trigonal CuGeIn$_2$O$_5$ [P3m1, trigonal] by DFT (LDA) (remark: doubtful: it includes the strain energy of another functional's geometry) -> E$_{form}$ -1.30 eV per atom
rhombohedral Hf$_2$Se$_3$ [R-3, rhombohedral] by SCAN -> mean density of states in a window of roughly ±0.2 eV centred on E$_F$ 0.356 states/eV per atom
Sr2Ni4Mg3Zn3 [P2/m] by AM05 -> atomic volume 18.0 A^3/atom
cubic Ba$_2$O$_6$WZn [Fm-3m, cubic] by DFT-HSE06 -> atomic volume 13.4 A^3/atom; vs experiment: volume 13.37 Å³/atom (diffraction)
orthorhombic AlSc$_5$SnZr [Amm2, orthorhombic], at the lattice parameters of MgZrSc$_5$Sn by DFT-HSE06 -> mean density of states in a window of roughly ±0.2 eV centred on E$_F$ 1.035 states/eV per atom
cubic CoPd$_7$ [Fm-3m, cubic] by DFT-r2SCAN -> minimum optical phonon frequency ω$_{min}$ at the Γ point (imaginary modes negative) 78.79 1/cm
tetragonal HfSbV [I4/mmm, tetragonal], +1% biaxial strain in (110), no Poisson relaxation by PBEsol+DMFT -> largest long-lived d-shell local moment in the paramagnetic state 0.264 μ_B, largest unscreened (instantaneous) d-shell local moment 1.861 μ_B, quasiparticle mass renormalization 1.236
rubidium calcium chloride RbCaCl3 [No. 127], lattice parameters set to RbSrCl3 values by DFT-r2SCAN -> CBM effective mass 0.44 m0
rhombohedral Cu$_2$NiSn [R3m, rhombohedral], at 7.5 GPa by DFT-r2SCAN -> lattice constant a 4.178 Å, lattice constant c 20.48 Å, theoretical density 9.798 g cm⁻³, mean NN distance 2.525 Å, minimum first-shell distance around Sn 2.514 Å, d$_{max}$ from Sn to its first coordination shell 3.015 Å
monoclinic Cd$_2$SSe$_5$Zn$_4$ [Cm, monoclinic] by PET-MAD-S 1.6 (machine-learned potential) -> bulk modulus 58 GPa
rhombohedral HgMg$_3$Se$_5$Zn [R3m, rhombohedral] by TASK -> CBM effective mass 0.21 m0
orthorhombic In$_3$Ni$_5$ [Cmmm, orthorhombic] by DFT-PBEsol -> Debye characteristic temperature from elastic data 303.9 K
orthorhombic AlIn$_3$P$_4$ [Cmmm, orthorhombic] by SCAN+rVV10 -> mean density of states in a window of roughly ±0.2 eV centred on E$_F$ 0.449 states/eV per atom
cubic Hf$_3$NNb [Pm-3m, cubic] by DFT-PBEsol -> bulk modulus 176 GPa
rhombohedral Al$_2$CoTi$_2$ [R3m, rhombohedral] by EV93 -> calculated energy gap 0.00 eV
tetragonal BInNa$_2$S$_4$ [I-4, tetragonal] by WC -> hole conductivity effective mass (directional harmonic mean) 0.589 m0
monoclinic BiS$_2$ [C2/m, monoclinic], ε_[001] = -0.8%, uniaxial by evGW0@r2SCAN -> calculated minimum direct energy gap 1.771 eV
orthorhombic CrMo$_6$V [Cmmm, orthorhombic] by vdW-DF2 -> atomic volume 15.9 A^3/atom
CsUF6 [R-3] by DFT-PBEsol -> lattice constant a 8.039 Å, lattice constant c 8.307 Å, theoretical density 5.196 g cm⁻³, mean NN distance 2.201 Å; vs experiment: a = 8.04, c = 8.39 Å (rhombohedral)
CsCdCoH6 [P312], at 3 GPa by GLLB-SC -> calculated energy gap 3.89 eV
trigonal LaO$_6$PtSb [P312, trigonal] by SevenNet-0 (machine-learned potential) -> atomic volume 14.4 A^3/atom
trigonal In$_2$Pt$_2$Zn [P-3m1, trigonal], at 8 GPa by DFT-PBEsol -> atomic volume 17.4 A^3/atom
orthorhombic MoSi$_2$Ta$_3$ [Fmm2, orthorhombic] by DFT-r2SCAN -> calculated energy gap 0.00 eV
SrMg2O3 [Immm] by DFT-HSE06 -> theoretical density 4.177 g cm⁻³, mean NN distance 2.121 Å, lattice constant a 3.358 Å, b 4.137 Å, lattice constant c 10.54 Å, average Sr-site bond length (8 nearest neighbors) 2.687 Å